Compound  Space group  experiment  Theory  Remark  Mean atomic volume [Å3/atom]
BeCl2  P-3m1  BeCl2 (Ibam): volume 22.58 Å³/atom (diffraction)  r2SCAN+D4  -  18
beta-tin silicon  #141  Si (Fd-3m): volume 20.02 Å³/atom (298 K, diffraction)  SCC-DFTB (tight binding)  -  17
ScCu3In2O6  C2/m  -  GGA-PBEsol  -  13
YPaO₄  #141  -  GGA-PBEsol  -  13
MgZn₃O₄  #38  -  GGA-PBEsol  -  12
Al₃BN₄  #215  -  MACE-MPA-0 (machine-learned potential)  -  9
CrGe2Se3  Immm  -  PET-OMat-S (machine-learned potential)  -  22
Se  C2  Se (P21/c): volume 29.81 Å³/atom (299 K, diffraction)  GGA-PBE  doubtful  29
RuCo₂  #164  -  GGA-PBEsol  not the ground state  11
Sc₃CdC  #221  -  vdW-DF-cx  -  18
WAlN2  P3m1  -  PET-OMat-S (machine-learned potential)  -  11
aluminum niobate  #60  -  SevenNet-0 (machine-learned potential)  -  10